Computed values

* CoPtNi2Si4 (space group Pm): DFT-PBEsol mean atomic volume 12 Å3/atom
* ordered Al0.625Ga0.375N (space group P-4), -3.6% equibiaxial strain in (100): PBE+D4 mean atomic volume 10 Å3/atom
* Bi3As (space group Cm): DFT-PBE mean atomic volume 33 Å3/atom
* ZrS (space group P4/nmm): optB88-vdW mean atomic volume 18 Å3/atom; vs observed: volume = 19.88 Å³/atom (diffraction)
* In7P2As5 (space group R3m): DFT-PBE mean atomic volume 29 Å3/atom
* RuNiCu4Al6 (space group P2/m): DFT (LDA) mean atomic volume 13 Å3/atom
* InGa2AlSb4 (space group R3m), -1.5% equibiaxial strain in (0001): PET-MAD-S 1.6 (machine-learned potential) mean atomic volume 30 Å3/atom
* Cs2V2OF10 (space group P2/c): PBE+U mean atomic volume 20 Å3/atom
* layered α-LiAlO2, -0.5% strain applied along the [0001] axis: rigid-ion Morse (force field) mean atomic volume 8 Å3/atom; vs observed: unstrained LiAlO2 (P41212): volume = 10.52 Å³/atom (diffraction)
* NiAgCuAl (space group F-43m): PET-OMat-S (machine-learned potential) mean atomic volume 14 Å3/atom
* Ga3AlN3P (space group P3m1): DFT (LDA) mean atomic volume 13 Å3/atom
* ordered Mg0.5Zn0.5O (space group C2/m): PBEsol+U mean atomic volume 9 Å3/atom
* FeOCl-type ZrNI: MACE-MPA-0+D3(BJ) (machine-learned potential) mean atomic volume 24 Å3/atom
* ZrSe3 (space group P21/m): r2SCAN+D3(BJ) mean atomic volume 24 Å3/atom; vs observed: volume = 23.89 Å³/atom (diffraction)
* Al5P2As2Sb (space group R3m): DFT (LDA) mean atomic volume 22 Å3/atom
* Sn3S2Se (space group P-3m1): DFT-PBE mean atomic volume 26 Å3/atom
* NiAu2In3 (space group P3m1): DFT-PBEsol mean atomic volume 20 Å3/atom
* CuBiTe2 (space group R-3m), at 6 GPa: DFT-PBEsol mean atomic volume 24 Å3/atom
* ordered MgSe0.5Te0.5 (space group R3m): rev-vdW-DF2 mean atomic volume 30 Å3/atom
* Na3GaO3 (space group C2/m): DFT-PBE mean atomic volume 14 Å3/atom
* Zn4GeSiO8 (space group I-4), +1.5% strain applied along the [100] axis: rigid-ion Morse (force field) mean atomic volume 12 Å3/atom
* ordered CdS0.5Te0.5 (space group P3m1): SCAN mean atomic volume 30 Å3/atom
* In7P3Sb4 (space group Imm2), -0.5% strain applied along the [100] axis: DFT-PBE mean atomic volume 32 Å3/atom
* TiGe (space group R-3m): DFT-PBEsol mean atomic volume 16 Å3/atom
* WMo3Te8 (space group Imm2), -2.4% uniaxial strain along [010]: rev-vdW-DF2 mean atomic volume 25 Å3/atom
* Ca3In (space group Fm-3m), -1% equibiaxial strain in (001): MACE-MPA-0 (machine-learned potential) mean atomic volume 32 Å3/atom
* HfMn3Fe3Ge6 (space group P2), +1% strain applied along the [100] axis: DFT-PBEsol mean atomic volume 13 Å3/atom
* IrAl2 (space group I4/mmm): MACE-MPA-0 (machine-learned potential) mean atomic volume 14 Å3/atom
* KPrH2 (space group P-3m1): MACE-MPA-0 (machine-learned potential) mean atomic volume 23 Å3/atom
* TaMoN (space group P4/nmm), +0.8% strain applied along the [100] axis: DFT-PBE mean atomic volume 13 Å3/atom; vs observed: unstrained TaMoN (P4/nmm): volume = 12.34 Å³/atom (diffraction)
* rocksalt InP (space group Fm-3m): DFT-PBE mean atomic volume 21 Å3/atom; vs observed: InP (F-43m): volume = 25.27 Å³/atom (diffraction)
* ScInGaAlO6 (space group R3), -3% equibiaxial strain in (0001): MACE-MPA-0 (machine-learned potential) mean atomic volume 11 Å3/atom